Task: estimate the PBEsol result for TaRhCo2 (space group P4/mmm).
Answer: lattice constant a 3.704 Å, lattice constant c 3.648 Å, density 13.33 g/cm³ and mean distance to the nearest neighbour 2.599 Å

Task: estimate the PBEsol result for AlBNP (space group P3m1) (-1% uniaxial strain along [1-100]).
Answer: lattice constant a 3.133 Å, lattice constant c 5.312 Å, density 3.025 g/cm³, mean distance to the nearest neighbour 1.761 Å, shortest distance from B to its first shell of neighbours 1.593 Å and longest distance from B to its first shell of neighbours 1.593 Å

Task: estimate the PBEsol result for cassiterite (SnO2) (initially in the rutile phase).
Answer: lattice constant a 4.770 Å, lattice constant c 3.213 Å, density 6.846 g/cm³, mean distance to the nearest neighbour 2.066 Å and shortest distance from Sn to another atom 2.066 Å
In the lab, it shows a = 4.72, c = 3.18 Å (powder, room-temperature XRD) and a density of 6.85 g/cm³ (tetragonal, 298 K).

Task: estimate the PBEsol result for D022 TaAl3 (space group I4/mmm).
Answer: lattice constant a 3.830 Å, lattice constant c 8.505 Å, density 6.971 g/cm³ and mean distance to the nearest neighbour 2.708 Å
When TaAl3 (I4/mmm) is measured, a = 5.433 Å (D0_22 type, larger face-centred cell) and the density is 7.02 g/cm³ (given as specific gravity).

Q: What does PBEsol give for AlSc2N3 (space group I4/mmm, No. 139) (+1.5% strain applied along the [001] axis)?
A: The lattice constant a is 3.083 Å, the lattice constant c is 13.15 Å, the density is 4.220 g/cm³, the mean distance to the nearest neighbour is 2.121 Å, the shortest distance from Sc to its first shell of neighbours is 2.138 Å and the longest distance from Sc to its first shell of neighbours is 2.335 Å.

Task: estimate the PBEsol result for zinc-blende ZnSe (space group F-43m).
Answer: lattice constant a 5.638 Å, density 5.350 g/cm³, mean distance to the nearest neighbour 2.441 Å and mean distance from Se to its 4 nearest neighbours 2.441 Å
In the lab, it shows a = 5.66 Å (cF8) and a density of 5.27 g/cm³ (Irtran 4).

Task: estimate the r²SCAN result for SiGe (space group P-6m2, No. 187) (+2.4% biaxial strain parallel to (0001)).
Answer: lattice constant a 3.999 Å, lattice constant c 6.417 Å, density 3.763 g/cm³, mean distance to the nearest neighbour 2.405 Å, shortest distance from Ge to its first shell of neighbours 2.439 Å and longest distance from Ge to its first shell of neighbours 2.477 Å

Q: What does PBEsol give for cubic perovskite CaCsF3 (pressure: 6 GPa)?
A: The lattice constant a is 4.364 Å, the density is 4.595 g/cm³, the mean distance to the nearest neighbour is 2.363 Å, the shortest distance from Ca to its first shell of neighbours is 2.182 Å, the longest distance from Ca to its first shell of neighbours is 2.182 Å and the change in volume is -8.576 %.
Measurements on CaCsF3 (perovskite, Pm-3m) at ambient pressure find a = 4.52 Å.

Task: estimate the r²SCAN result for HfSiC2 (space group P-4m2, No. 115).
Answer: lattice constant a 3.300 Å, lattice constant c 4.792 Å, density 7.337 g/cm³, mean distance to the nearest neighbour 1.996 Å, shortest distance from Si to its first shell of neighbours 1.949 Å and longest distance from Si to its first shell of neighbours 1.949 Å

Q: What does r²SCAN give for alpha-Mg3Sb2 (-3% biaxial strain parallel to (0001))?
A: The lattice constant a is 4.431 Å, the lattice constant c is 7.351 Å, the density is 4.204 g/cm³, the mean distance to the nearest neighbour is 2.827 Å, the shortest distance from Sb to its first shell of neighbours is 2.770 Å and the longest distance from Sb to its first shell of neighbours is 3.054 Å.
Experimentally, unstrained Mg3Sb2 (hexagonal, P-3m1) has a density of 4 g/cm³. Experimentally, unstrained Mg3Sb2 (α, hP5, P-3m1) has a = 4.58 Å.

Q: What does PBEsol give for Zn2SrSb2 (space group P-3m1, No. 164)?
A: The lattice constant a is 4.481 Å, the lattice constant c is 7.609 Å, the density is 5.797 g/cm³ and the mean distance to the nearest neighbour is 2.810 Å.
In the lab, Zn2SrSb2 (P-3m1) shows a = 4.5, c = 7.716 Å (diffraction).

Q: What does PBEsol give for zinc-blende GaSb (space group F-43m) (at 3 GPa)?
A: The lattice constant a is 6.008 Å, the density is 5.864 g/cm³, the mean distance to the nearest neighbour is 2.602 Å, the shortest distance from Sb to its first shell of neighbours is 2.602 Å, the longest distance from Sb to its first shell of neighbours is 2.602 Å and the change in volume is -4.998 %.
Experiment gives GaSb (F-43m) at ambient pressure a density of 5.6 g/cm³. Experiment gives GaSb (sphalerite, F-43m) at ambient pressure a = 6.095 Å (298 K).